Ba2Mn(OH)6 (P21/c): calculated and measured properties

Volume. Calculations give 10.99 Å³/atom with the RPA on the volume (on r2SCAN's orbitals) and 10.98 Å³/atom with r2SCAN+U. In the lab it is 11.10 Å³/atom (298 K, diffraction).